DFT results

| compound | space group | case | functional | remark | highest-frequency Γ mode without LO–TO splitting [1/cm] | experiment |
|---|---|---|---|---|---|---|
| FeSi | Pm-3m | - | r²SCAN | without LO-TO splitting | 341 | FeSi (cubic B20, P213): highest zone-centre phonon 436 cm⁻¹ (Raman scattering) |
| zinc-blende SiGe | - | +2.25% [110] uniaxial strain | r²SCAN | without LO-TO splitting | 414 | Si0.5Ge0.5 (diamond-type random alloy, Fd-3m): highest zone-centre phonon 490 cm⁻¹ (film, 300 K, Raman scattering) |
| Al5As3Sb2 | R3m | - | PET-OMAD-S (machine-learned potential) | without LO-TO splitting | 358 | - |
| Sn4GePb3 | Pmm2 | - | PET-OMat-S (machine-learned potential) | without LO-TO splitting | 181 | - |
| In4Al2AsP5 | P3m1 | - | PET-MAD-S 1.6 (machine-learned potential) | without LO-TO splitting | 451 | - |
| WMoRh2 | P4/mmm | - | GGA-PBEsol | without LO-TO splitting | 223 | - |
| Co2PtNiAlSi | I212121 | (100) in-plane biaxial strain of -1.5% | PET-OMAD-S (machine-learned potential) | without LO-TO splitting | 448 | - |
| Mg2Cd4S3Se3 | P3m1 | -1% biaxial strain in the (0001) plane | GGA-PBEsol | without LO-TO splitting | 364 | - |
| HfPb2 | P4/nmm | keeping the HfSb2 lattice | SevenNet-l3i5 (machine-learned potential) | without LO-TO splitting | 131 | - |
| Co4Si | I4/m | -1% [001] uniaxial strain | GGA-PBEsol | without LO-TO splitting | 333 | - |
| Si6GeCSn4 | C2 | +1.2% biaxial strain in the (001) plane | PET-MAD-S 1.6 (machine-learned potential) | without LO-TO splitting | 581 | - |
| CdHg3Se3Te | R3m | - | Stillinger-Weber (force field) | without LO-TO splitting | 228 | - |
| BaCaZn2Cd2 | P-3m1 | - | PET-OMat-S (machine-learned potential) | without LO-TO splitting | 155 | - |
| hexagonal HgO | - | (11-20) in-plane biaxial strain of +3% | r²SCAN+D3(BJ) | without LO-TO splitting | 608 | - |
| Nb2CrZn | P4/mmm | - | r²SCAN | without LO-TO splitting | 262 | - |
| Cd2HgZnSe3S | Pmm2 | - | r²SCAN | without LO-TO splitting | 265 | - |
| AuC2N3 | Cmcm | under biaxial strain of +2.4% in the (001) plane, other dimensions fixed | HSE06+D3 | without LO-TO splitting | 2517 | - |
| MgCdSc8Zr2 | I4/mmm | (110) in-plane biaxial strain of -0.8% | PET-OMat-S (machine-learned potential) | without LO-TO splitting | 248 | - |
| Pb3CdS2Se2 | R3m | - | LDA | without LO-TO splitting | 232 | - |
| YSi2TaSe8 | I-4m2 | - | r²SCAN+D3(BJ) | without LO-TO splitting | 501 | - |
| tetragonal AgInS2 | - | - | PET-OMAD-S (machine-learned potential) | without LO-TO splitting | 311 | - |
| Ta4Mo | R-3m | - | HSE | without LO-TO splitting | 221 | - |
| Ba2ZrPbO6 | Fm-3m | +1% [111] uniaxial strain | GGA-PBEsol | without LO-TO splitting | 741 | - |
| lithium niobate-type MgTiO3 | - | - | r²SCAN+D3(BJ) | without LO-TO splitting | 804 | MgTiO3 (R-3): highest zone-centre phonon 714 cm⁻¹ (powder, 293 K, Raman spectroscopy) |